First-principles data

We ran GGA-PBEsol on Bi2O2Se (space group I4/mmm) and found that its calculated smallest direct gap is 1.440 eV.
When TaMo2CN2 (space group Amm2) is calculated with GGA-PBE, the energy of formation is -0.58 eV/atom.
When AlGaInN3 (space group P3m1) (biaxially strained by -1.5% in the (11-20) plane) is calculated with GGA-PBE, the strain normal to the (11-20) plane is 0.846 %.
We ran GGA-PBEsol on Na2CuBr3 (space group P-3m1) and found that its lowest optical phonon at the zone centre (negative if imaginary) is 34.74 cm⁻¹, its mean electronic relative permittivity is 3.993 and its long-wavelength refractive index (mean over directions) is 1.998.
When LaO6Ti2Y (space group I-42m) is calculated with MACE-MPA-0 (machine-learned potential) (remark: without LO-TO splitting), the top optical phonon is 586 cm-1.
We ran DFT-LDA on MoNaO2 (space group R-3m) (biaxially strained by +0.75% in the (11-20) plane) and found that its density of states within about 0.2 eV of the Fermi level is 0.265 states/eV per atom and its mean Fermi velocity is 6.287 10⁵ m/s.
Experiment gives GaAs (P63mc) a highest zone-centre phonon of 267 cm⁻¹ (nanostructure, Raman scattering at room temperature). When wurtzite GaAs (space group P63mc) (-2.25% uniaxial strain along [11-20], other dimensions held) is calculated with r²SCAN (remark: without LO-TO splitting), the top optical phonon is 280 cm-1.
In experiments on unstrained MoO3 (orthorhombic alpha, Pnma), the highest zone-centre phonon is 996 cm⁻¹ (300 K, micro-Raman). We ran DFT-LDA on MoO3-II (space group P21/m) (+1.6% uniaxial strain along [010]) (remark: without LO-TO splitting) and found that its top optical phonon is 1035 cm-1.